Calculated properties

Formula & Symmetry & Case & Method & Remark & Result & experiment \\
\hline
Mo4Ag & #69 & +3% uniaxial deformation along [010] & EAM (force field) & - & energy relative to the unstrained cell 11.45 meV/atom; uniaxial stress, positive in tension 7.599 GPa & - \\
ordered Ga0.6In0.4N & #166 & - & PBE & - & elastic constant C33 401.2 GPa; elastic constant C44 100.7 GPa; Poisson's ratio (Hill average) 0.281; longitudinal speed of sound in a polycrystal 6.370 km/s; transverse speed of sound in a polycrystal 3.517 km/s; elastic Debye temperature 524.1 K & - \\
LaLuAl2O6 & #155 & (0001) in-plane biaxial strain of -1.2% & HSE06@PBE & - & theoretical smallest direct gap 7.003 eV & - \\
alpha-cristobalite silicon dioxide & - & (001) in-plane biaxial strain of -1.5% & PBEsol & doubtful & lowest optical phonon at the zone centre (negative if imaginary) 37.43 cm⁻¹ & - \\
tetragonal SrC2 & I4/mmm & - & r2SCAN & - & volume 19.1 Å³/atom & volume 19.09 Å³/atom (diffraction) \\
TiCu2Al & P4/mmm & - & MACE-MPA-0 (machine-learned potential) & doubtful: it relaxed to a cell whose proportions differ from the given one's by over 8% & shear modulus (Hill average) 55.79 GPa; Young's modulus (Hill average) 144.6 GPa; elastic constant C11 185.3 GPa; elastic constant C12 107.7 GPa; elastic constant C13 95.91 GPa; elastic constant C33 124.9 GPa & - \\
W3ReS4Se4 & #156 & - & GFN1-xTB (tight binding) & doubtful: it relaxed to a cell whose proportions differ from the given one's by over 8% & volume 18.0 Å³/atom & - \\
Ta3Li & #223 & - & PET-OMat-S (machine-learned potential) & - & lowest optical phonon at the zone centre (negative if imaginary) 65.46 cm⁻¹ & - \\
ZrSnPt2S8 & #12 & - & GFN1-xTB (tight binding) & - & transverse speed of sound in a polycrystal 1.612 km/s; elastic Debye temperature 198.6 K & - \\
CaPbHf2O6 & #123 & - & PBE & doubtful & hole mass (harmonic mean over directions) 1.932 m_e & - \\
CdZnTe2 & R3m & -1% uniaxial strain along [11-20] & bond-order (force field) & - & volume 30.5 Å³/atom & - \\
HfZrNbN3 & #107 & - & r2SCAN & doubtful: the average over energy may be far from the value at the Fermi level itself, and can even change the other way & density of states within about 0.2 eV of the Fermi level 0.311 states/eV per atom & - \\